Within MACE-MPA-0 (machine-learned potential), NiPdFe (No. 187) (remark: without LO-TO splitting) is found to have a highest optical phonon frequency at Γ of 240 cm-1.

Pu2Rh2In (P4/mbm) was studied in DFT (PBEsol), where its bulk modulus B equals 118 GPa.

Within SevenNet-l3i5 (machine-learned potential), PbZn3CdO6 (No. 160) (remark: without LO-TO splitting) is found to have a highest optical phonon frequency at Γ of 508 cm-1.

Co3Ge (No. 63) (ferromagnetic configuration) was studied in SOGGA11, where its mean atomic volume equals 12 Å^3/atom.

Within PET-OMAD-S (machine-learned potential), InLaSe2 (No. 160) is found to have a Voigt–Reuss–Hill shear modulus of 10.41 GPa, an E_Hill of 28.54 GPa, an elastic stiffness constant C11 of 49.91 GPa, an elastic stiffness constant C12 of 35.48 GPa, an elastic stiffness constant C13 of 28.84 GPa and an elastic stiffness constant C33 of 46.26 GPa.

melilite-type CuBa2Ge2O7 was studied in DFT (r2SCAN), where its net spin moment equals 0.1 μB per atom.

InN (No. 194) was studied in MACE-MPA-0 (machine-learned potential), where its energy relative to the R3m phase equals 361.4 meV atom⁻¹.

C14H8S2 (No. 14) (at p = 4 GPa) was studied in GW (G₀W₀@PBEsol), where its calculated min. direct gap equals 3.432 eV.

CrNb3Zr2N6 (No. 156) (ferromagnetic configuration) was studied in DFT (r2SCAN), where its net spin moment equals 0.2 μB per atom.

Within DFT (r2SCAN), In2RhHf6 (No. 189) is found to have a mean atomic volume of 21 Å^3/atom.

A 2D form of Sn2S3Se was studied in DFT (LDA), where its conduction band minimum below the vacuum level equals 5.5 eV.

Within PBEsol+SOC, Cu3MoTi4 (No. 123) is found to have a density of states within about 0.2 eV of the Fermi energy of 1.012 states/eV per atom, a largest atomic spin magnetic moment of 0.644 μB and a largest orbital moment magnitude on any atom of 0.006 μB.

Within MACE-MPA-0 (machine-learned potential), CrIn2O6 (No. 121) (remark: without LO-TO splitting) is found to have a highest optical phonon frequency at Γ of 926 cm-1.

Within DFT (PBEsol), GdNi2P2 (I4/mmm) is found to have a mean atomic volume of 14 Å^3/atom.

AlRhRuTi (No. 216) was studied in hybrid DFT (HSE06), where its calculated min. direct gap equals 0.573 eV.

Within GW (G₀W₀@r²SCAN), Zn3Cd2Se3Te2 (No. 160) (at p = 2 GPa) is found to have a calculated band gap Eg of 1.1 eV.

GaBaO3 (No. 221) was studied in DFT (PBEsol), where its νH equals 0.346, its isotropic aggregate VP equals 5.535 km/s, its polycrystalline transverse sound velocity equals 2.683 km/s and its Debye temperature derived from elastic moduli equals 384.3 K.

Within DFT (PBEsol), FeNbBC (No. 129) is found to have a mean atomic volume of 10 Å^3/atom.

Within DFT (r2SCAN), SiPb (I-4m2) is found to have a formation enthalpy of 0.6 eV per atom.

Within MACE-MPA-0 (machine-learned potential), Zr2TiHfO2 (No. 8) is found to have a bulk modulus B of 177 GPa.

Within revPBE0, In5Ga3As8 (Pmm2) (Pmm2 order with 54% unlike pairs) is found to have a calculated band gap Eg of 1.1 eV.

Experiment gives unstrained C10H12N2O8S2 (P-1) a volume of 10.53 Å³/atom (diffraction). C10H12N2O8S2 (No. 2) ((001) in-plane biaxial strain of +1%) was studied in PET-OMat-S+D3(BJ) (machine-learned potential), where its mean atomic volume equals 10 Å^3/atom.

Cd2Mg2SSe3 (No. 156) was studied in DFT (PBEsol), where its me* equals 0.14 m_e.

Within DFT (r2SCAN), Cu4AgRu2 (No. 160) is found to have a density of states within about 0.2 eV of the Fermi energy of 0.798 states/eV per atom.